First-principles data

With PBEsol, we obtain for a (010) film of TaMo (about 14 Å thick ({110} on the underlying cubic axes), with W for the outermost Ta) a calculated energy band gap of 0.00 eV. Calculations on Bi$_{\mathrm{Mg}}$ in KMgAs in Pmmn (1 in every 8, with -3% equibiaxial strain parallel to (100) in the ordered crystal's frame) with mBJ yield a total magnetic moment per cell of 1 μ_B and a largest single-site spin moment (m$_{max}$) of 0.313 μ_B. Calculations on a film with its surfaces parallel to the (110) planes of CsCl (about 8 Å thick, with silver in place of the outermost cesium) with PBE yield an ionization energy of 6.92 eV. Calculations on CsK3 in P4/mmm with PBE+D3(BJ) yield a D(E) averaged from about 0.4 eV below to about 0.4 eV above E$_{F}$ of 0.882 states/eV per atom. With PBEsol, we obtain for the α-cristobalite GeO$_{2}$(001) surface in P4$_{1}$2$_{1}$2 (9.1-Å-thick slab) (remark: doubtful: it includes the strain energy of another functional's geometry) a surface energy of 1.54 J/m2. With r²SCAN, we obtain for the CdSiCTe(11-20) surface in R3m (7.8-Å-thick slab) an electron affinity χ of 4.32 eV. Calculations on the (110) surface of KHg2 in Imma (4.5 Å film) with revPBE (remark: doubtful) yield a D(E) averaged from about 0.2 eV below to about 0.2 eV above E$_{F}$ of 0.288 states/eV per atom. Calculations on Ca$_{\mathrm{Sr}}$ in fluorite-type SrCl$_{2}$ (1-in-16 replacement) with HSE06@PBE yield a calculated max. energy gap near E$_{F}$ of 6.547 eV and a calculated E$_{LUMO}$ − E$_{HOMO}$ of 6.547 eV. Measurements on undoped SrCl2 (Fm-3m) find a band gap of 7.5 eV (Cl K and L2).